First-principles data

Experiment gives CuV2O6 (P-1) an ordered moment of 0.7 μB (triclinic, for Cu, 0 K, powder neutron diffraction with NMR extrapolation). When triclinic copper metavanadate in P-1 is calculated with HSE06 (remark: the magnetic order is undecided), the largest atomic moment is 0.76 μB and the magnetisation is 0.10 T.
When Sc4In3Al in P4/mmm is calculated with LDA, the shear modulus is 40 GPa and the Young's modulus is 103 GPa.
We ran TASK on monoclinic HgTi(AsO4)2 in C2/m and found that its theoretical excess of the least direct gap over the band gap in TASK is 0.00 eV.
When orthorhombic Mn2VO5 in Pnma is calculated with r²SCAN+U, with HSE06's ε∞, the static dielectric constant is 13.3.
We ran r²SCAN on tetragonal Ti4ZnBi2 in I4/mcm and found that its formation energy is -0.27 eV per atom.
We ran r²SCAN on the (131) surface of Mn5Ga in Cmmm and found that its work function is 4.39 eV.
In the lab, BaAg2GeS4 (tetragonal, I-42m) shows a band gap of 2.02 eV. We ran HSE06 on trigonal BaAg2GeS4 in P3121 and found that its theoretical band gap is 2.34 eV.
When YbIn3 in Pm-3m is calculated with the Boltzmann equation for a metal (on r²SCAN's electron-phonon coupling, with PBEsol's spin-orbit correction), the ratio of the highest to the lowest resistivity by direction in r2SCAN, with any correction for spin-orbit coupling is 1.00.